Computed values

## hexagonal WVSe4 (space group P-6m2)
rev-vdW-DF2 results
net magnetic moment: 0.14 μB per atom

## tetragonal InGaCu2Se4 (space group I-4)
PBE+D3(BJ) results
computed band gap: 0.00 eV

## Ge2BiSb3Te8, 2D sheet, +0.75% in-plane biaxial strain
PBE0@PBE results
remark: doubtful
ionization potential: 5.13 eV

## rhombohedral SnZn2SiO6 (space group R3)
DFT (PBEsol) results
computed smallest direct gap: 2.429 eV

## In3PAs2 (space group Imm2)
GFN1-xTB (tight binding) results
shear modulus (Hill average): 16.54 GPa
Young's modulus (Hill average): 45.28 GPa
Poisson's ratio (Hill average): 0.369
Vickers hardness (empirical estimate): 2.497 GPa
longitudinal speed of sound in a polycrystal: 3.881 km/s
transverse speed of sound in a polycrystal: 1.769 km/s

## orthorhombic ZrHfSi2 (space group Cmmm)
r2SCAN meta-GGA results
remark: doubtful: it includes the strain energy of another functional's geometry
formation energy: -0.50 eV per atom

## orthorhombic PdNiGe2 (space group Pmn2_1), -4.5% biaxial (001) strain at constant perpendicular cell length
r²SCAN+rVV10 results
density of states within about 0.2 eV of the Fermi level: 0.268 states/eV per atom

## CdSn2O3 (space group C2/m), +2.4% uniaxial strain along [010], other dimensions held
r2SCAN meta-GGA results
hole mass (harmonic mean over directions): 1.426 m_e
energy relative to the unstrained cell: 5.182 meV/atom
uniaxial stress, positive in tension: 3.828 GPa

## monoclinic NbVS4 (space group P2/m)
DFT (PBE) results
remark: doubtful: it includes the strain energy of another functional's geometry
formation energy: -0.78 eV per atom

## hexagonal MgFBr (space group P6_3/mmc), uniaxial strain ε = +1.2% along [1-100]
DFT (PBEsol) results
volume: 23.0 Å³ per atom

## cubic ZnY4P4O (space group P-43m)
SevenNet-0 (machine-learned potential) results
lowest optical phonon at the zone centre (negative if imaginary): 79.63 cm⁻¹

## Nb2CuAl (space group Pmmm), +1% biaxial strain in the (001) plane
r2SCAN meta-GGA results
computed band gap: 0.00 eV

## CoCuSi2 (space group Pmn21), -2.25% biaxial strain in the (100) plane
DFT (PBE) results
longest distance from Cu to its first shell of neighbours: 2.702 Å

## rhombohedral Sn6Cu5Co (space group R-3), +3% biaxial (0001) strain at constant perpendicular cell length
DFT (PBE) results
mean distance to the nearest neighbour: 2.600 Å
shortest distance from Cu to its first shell of neighbours: 2.532 Å
longest distance from Cu to its first shell of neighbours: 2.835 Å

## tetragonal Al4PbCaTe8 (space group P422)
PET-MAD-S 1.6 (machine-learned potential) results
volume: 32.3 Å³ per atom

## monoclinic Al2InAsP2 (space group Cm)
DFT (PBEsol) results
longitudinal speed of sound in a polycrystal: 5.843 km/s
transverse speed of sound in a polycrystal: 3.230 km/s
elastic Debye temperature: 378.2 K

## tetragonal Ni3Co3Cd2C2 (space group P-4m2)
DFT (PBEsol) results
density of states within about 0.2 eV of the Fermi level: 0.727 states/eV per atom

## GdGaAl2O6 (space group R3), on the lattice of InGaAl2O6
DFT (PBE) results
computed band gap: 3.54 eV

## AlBNAs (space group R3m), -0.75% biaxial strain in the (0001) plane
DFT (PBE) results
energy relative to the unstrained cell: 1.661 meV/atom
mean in-plane stress, positive in tension: -2.903 GPa

## bcc Fe
MEAM (force field) results
bulk modulus: 173 GPa
experimental value: bulk modulus 167 GPa (α (bcc), 300 K)

## cubic perovskite SnSrO3
PET-OMat-S (machine-learned potential) results
lowest optical phonon at the zone centre (negative if imaginary): 56.05 cm⁻¹

## tetradymite-type Sb2SeTe2, uniaxial strain ε = +1.2% along [0001]
PET-MAD-S 1.6+D3(BJ) (machine-learned potential) results
remark: without LO-TO splitting
highest zone-center phonon frequency: 186 cm⁻¹
experimental value: unstrained Sb2SeTe2 (rhombohedral tetradymite-type, R-3m): highest zone-centre phonon 168 cm⁻¹ (300 K, polarised micro-Raman)

## PbCdS2O6 (space group Pm), +3% uniaxial strain along [001]
HSE06@PBE results
computed band gap: 4.01 eV

## Li3Ni4NbO8 (space group C2/m), spins ferromagnetic
DFT (PBE) results
formation energy: -1.48 eV per atom

## trigonal MoWS3Se (space group P3m1), -1% equibiaxial strain in (0001)
PBE+D3(BJ) results
computed smallest direct gap: 1.125 eV

## monoclinic Pb6SeTe5 (space group C2/m), -1.2% equibiaxial strain in (100)
DFT (PBE) results
hole mass (harmonic mean over directions): 0.118 m_e

## CsAgVF6 (space group Imma)
PBE+U results
largest spin moment on one atom: 1.170 μB

## SeI2 (space group P42/mnm)
DFT-LDA results
elastic constant C11: 17.01 GPa
elastic constant C12: 15.36 GPa
elastic constant C13: 4.81 GPa
elastic constant C33: 52.43 GPa
elastic constant C44: -0.93 GPa

## Ga4PAs3 (space group P3m1), at 4.5 GPa
GW (G₀W₀@PBE) results
computed band gap: 1.39 eV
experimental value: Ga4PAs3 (alloy, F-43m): band gap 1.72 eV (film, photoluminescence)

## Na2MgSe2 (space group Ibam), +2.4% uniaxial strain along [001]
DFT (PBEsol) results
remark: doubtful
hole mass (harmonic mean over directions): 0.564 m_e

## monoclinic InAl2YN4 (space group P2/m)
PET-MAD-S 1.6 (machine-learned potential) results
shear modulus (Hill average): 128.4 GPa
Young's modulus (Hill average): 319.1 GPa
Poisson's ratio (Hill average): 0.243
longitudinal speed of sound in a polycrystal: 7.931 km/s
transverse speed of sound in a polycrystal: 4.622 km/s
elastic Debye temperature: 689.8 K

## NaSbTe2 (space group R-3m), +2.4% uniaxial strain along [0001]
DFT (PBEsol) results
lowest optical phonon at the zone centre (negative if imaginary): 84.19 cm⁻¹